Computed values

Ta3W3C2N (space group P3); SevenNet-l3i5 (machine-learned potential); volume: 13.1 Å³/atom
WTiLi₂F₁₂ (space group #166), biaxially strained by +1.5% in the (0001) plane; PET-MAD-S 1.6+D3(BJ) (machine-learned potential); volume: 15.6 Å³/atom
MnTiCa₂O₆ (space group #123), at p = 4 GPa; SevenNet-l3i5 (machine-learned potential) (remark: not the ground state); volume: 11.1 Å³/atom
Mg (space group #166); MACE-MPA-0 (machine-learned potential); volume: 22.8 Å³/atom; vs experimental value: Mg (P63/mmc): volume 23.24 Å³/atom (diffraction)
Ti₂SrBaO₆ (space group #99); PBEsol; volume: 12.3 Å³/atom
Li8PtO6 (space group R-3); PET-OMat-S (machine-learned potential); volume: 8.7 Å³/atom
PbSnO2Se (space group I4mm), at 3 GPa; MACE-MPA-0 (machine-learned potential); volume: 17.3 Å³/atom
Mo₃TiN₄ (space group #187), biaxially strained by +3% in the (112̄0) plane; PBE; volume: 10.5 Å³/atom
NbTaN₂ (space group #123); PBEsol; volume: 10.5 Å³/atom
RuFe2Pt (space group P4/mmm); PBE (remark: not the ground state; doubtful: it relaxed to a cell whose proportions differ from the given one's by over 8%); volume: 13.7 Å³/atom
Si2GeSn (space group P-4m2), -0.8% uniaxial strain along [110]; PBE; volume: 24.7 Å³/atom
hexagonal TiBaO₃ (space group #194); PBE; volume: 13.5 Å³/atom; vs experimental value: volume 13.21 Å³/atom (296 K, diffraction)
MnBaSb₂ (space group #139), -0.75% uniaxial deformation along [001]; MACE-MPA-0 (machine-learned potential); volume: 30.7 Å³/atom; vs experimental value: unstrained MnBaSb2 (I4/mmm): volume 31.22 Å³/atom (diffraction)
rhodochrosite (MnCO₃), -0.5% uniaxial deformation along [112̄0]; PBEsol; volume: 10.0 Å³/atom; vs experimental value: unstrained MnCO3 (R-3c): volume 10.29 Å³/atom (295 K, diffraction)
TaLaO₄ (space group #13); PET-OMat-S (machine-learned potential); volume: 14.1 Å³/atom; vs experimental value: TaLaO4 (Cmc21): volume 13.63 Å³/atom (diffraction)
Cr₄ZnPdO₈ (space group #216); PBE+U; volume: 11.3 Å³/atom
GeBiSbTe₄ (space group #119); r2SCAN; volume: 32.9 Å³/atom
LiBS₂ (space group #160), at p = 6 GPa; PBE; volume: 14.2 Å³/atom
L10 PtFe (space group #123), biaxially strained by -1% in the (001) plane; SevenNet-0 (machine-learned potential); volume: 13.9 Å³/atom; vs experimental value: unstrained PtFe (P4/mmm): volume 13.80 Å³/atom (diffraction)
WCoPb₂S₆ (space group #225), at p = 8 GPa; MACE-MPA-0 (machine-learned potential); volume: 18.8 Å³/atom
Pt₂Sn₂S₇Se (space group #8), -1.5% uniaxial deformation along [100]; SevenNet-l3i5+D3(BJ) (machine-learned potential); volume: 20.3 Å³/atom
beta-Ge₃N₄, -2.25% uniaxial deformation along [11̄00]; PET-OMat-S+D3(BJ) (machine-learned potential); volume: 12.4 Å³/atom
NiCo₂Fe₃ (space group #65); EAM (force field) (remark: doubtful: it relaxed to a cell whose proportions differ from the given one's by over 8%); volume: 11.4 Å³/atom
Nb₂O₅ (space group #65); PBEsol; volume: 13.7 Å³/atom; vs experimental value: Nb2O5 (C2/c): volume 11.91 Å³/atom (diffraction)